Calculated properties

Task: estimate the mBEEF result for PdNi₂InSb in P3m1.
Answer: average volume per atom 16.1 Å^3/atom

Task: estimate the HSEsol result for Co₄Al₃Ge in Pmmm (remark: doubtful).
Answer: average volume per atom 11.2 Å^3/atom

Task: estimate the PET-MAD-S 1.6 (machine-learned potential) result for ZnPbP₂ in I-42d.
Answer: average volume per atom 23.9 Å^3/atom

Task: estimate the optB86b-vdW result for TaCo in Pm-3m (remark: not the ground state).
Answer: average volume per atom 14.3 Å^3/atom

When ZrSiO4 (I41/amd) is measured, the volume is 10.99 Å³/atom (diffraction).
Task: estimate the MS1 result for ZrSiO₄ in I4₁/amd.
Answer: average volume per atom 11.0 Å^3/atom

When MgV2O6 (C2/m) is measured, the volume is 11.28 Å³/atom (diffraction).
Q: What does PET-MAD-S 1.6 (machine-learned potential) give for MgV₂O₆ in C2/m (remark: doubtful: the cells may differ in a second way, such as a distortion that only some of them made, so their differences needn't come from the stated change)?
A: The average volume per atom is 13.2 Å^3/atom.

Task: estimate the PET-OMAD-S (machine-learned potential) result for YTlS₂ in R-3m.
Answer: average volume per atom 25.0 Å^3/atom

Q: What does HSE12s give for TiSnO₄ in I4₁md?
A: The average volume per atom is 11.0 Å^3/atom.